{"compound": "Ti₄Mo₃", "system": "(101̄1)-oriented film, approximately 11 Å thick, {433} in cubic notation, with hafnium replacing the outermost titanium", "method": "DFT (PBEsol)", "density of states within about 0.2 eV of the Fermi level [states/eV per atom]": 1.409}
{"compound": "CoPt₂(001) surface", "space_group": "#141", "system": "5.7 Å thin film", "method": "HSE06 hybrid DFT", "net magnetic moment [μB/atom]": 1.02}
{"compound": "IrSbTe", "space_group": "#198", "method": "MS2", "remark": "doubtful: it includes the strain energy of another functional's geometry", "formation energy [eV/atom]": -0.47}
{"compound": "Sn7Ge2Si5", "space_group": "Imm2", "system": "Ga substituting for Sn (site 6 of 7), 1 in 14", "method": "r2SCAN meta-GGA", "lattice constant a [Å]": 4.166, "lattice constant b [Å]": 4.231, "lattice constant c [Å]": 42.86, "mean distance from the doped site to its 4 nearest neighbours [Å]": 2.543, "change in volume per atom [%]": -1.693}
{"compound": "Ni6CuAl5", "space_group": "Immm", "method": "DFT (PBEsol)", "bulk modulus [GPa]": 177}
{"compound": "InAlP2", "space_group": "Pm", "system": "C substituting for P (site 1 of 6), 1 in 12", "method": "PET-OMAD-S (machine-learned potential)", "substitution energy [eV]": 2.80}
{"compound": "CoPt", "space_group": "P4/nmm", "method": "DFT-LDA", "density of states within about 0.2 eV of the Fermi level [states/eV per atom]": 1.077, "mean Fermi velocity [10⁵ m/s]": 3.577, "spin polarisation near the Fermi level [%]": -40.79, "largest spin moment on one atom [μB]": 1.747, "experiment": "CoPt (P4/mmm): ordered moment = 1.7 μB (for Co, on a powder)"}
{"compound": "Sr₄Ca₃(101) surface", "space_group": "#139", "system": "9.1 Å thin film", "method": "r2SCAN+SOC", "density of states within about 0.2 eV of the Fermi level [states/eV per atom]": 1.402}